Computed values

We ran PBE+D3(BJ) on trigonal MoSSe (P-3m1, #164) (+4.5% strain applied along the [0001] axis) (remark: without LO-TO splitting) and found that its top zone-centre optical mode is 437 cm^-1. In experiments on MoSSe (Janus 2H-type monolayer, P3m1), the highest zone-centre phonon is 444 cm⁻¹ (monolayer, 10 K, Raman). We ran GFN1-xTB (tight binding) on ZrGeSi4N8 (R3m) (remark: without LO-TO splitting) and found that its top zone-centre optical mode is 743 cm^-1. We ran PET-OMat-S (machine-learned potential) on monoclinic CoPt3GeSi3 (Pm, #6) (remark: without LO-TO splitting) and found that its top zone-centre optical mode is 422 cm^-1. We ran PET-OMAD-S (machine-learned potential) on SnSb (P4/mmm) (remark: without LO-TO splitting) and found that its top zone-centre optical mode is 121 cm^-1. When alpha-quartz SiO2 (-3% (0001) biaxial strain) is calculated with PET-MAD-S 1.6 (machine-learned potential) (remark: without LO-TO splitting), the top zone-centre optical mode is 1117 cm^-1. Experiment gives unstrained SiO2 (P3221) a highest zone-centre phonon of 1157 cm⁻¹ (1.5 K, infrared reflectivity fit). We ran MACE-MPA-0 (machine-learned potential) on tetragonal Ti3Ta2Ru4Cu (P4mm, #99) (remark: without LO-TO splitting) and found that its top zone-centre optical mode is 315 cm^-1. We ran GGA-PBEsol on Pb2Bi (P6/mmm) (remark: without LO-TO splitting) and found that its top zone-centre optical mode is 87 cm^-1. When tetragonal MoNbN2 (P4/mmm, #123) is calculated with RPBE (remark: without LO-TO splitting), the top zone-centre optical mode is 419 cm^-1. When cubic AlAs is calculated with GGA-PBE (remark: without LO-TO splitting), the top zone-centre optical mode is 346 cm^-1. Experimentally, AlAs (F-43m) has a highest zone-centre phonon of 363 cm⁻¹ (zinc blende, Raman). We ran PET-OMAD-S (machine-learned potential) on rhombohedral Sn3PtS8 (R-3m, #166) (+0.8% (0001) biaxial strain) (remark: without LO-TO splitting) and found that its top zone-centre optical mode is 324 cm^-1. When In2SeS (P-6m2) is calculated with PBE+D3 (remark: without LO-TO splitting), the top zone-centre optical mode is 272 cm^-1. When tetragonal WNb3 (P4/mmm, #123) is calculated with PET-OMat-S (machine-learned potential) (remark: without LO-TO splitting), the top zone-centre optical mode is 236 cm^-1. We ran PBE+D3(BJ) on monoclinic ZrCl4 (P2/c, #13) (-0.75% (010) biaxial strain) (remark: without LO-TO splitting) and found that its top zone-centre optical mode is 398 cm^-1. When CuPt-ordered InGaSb2 is calculated with GGA-PBE (remark: without LO-TO splitting), the top zone-centre optical mode is 197 cm^-1. When Cd3Hg2S3Se2 (R3m) (-1% biaxial strain in the (0001) plane) is calculated with GGA-PBE (remark: without LO-TO splitting), the top zone-centre optical mode is 271 cm^-1. When orthorhombic TaW (Cmmm, #65) (-1.2% (001) biaxial strain) is calculated with GGA-PBEsol (remark: without LO-TO splitting), the top zone-centre optical mode is 202 cm^-1.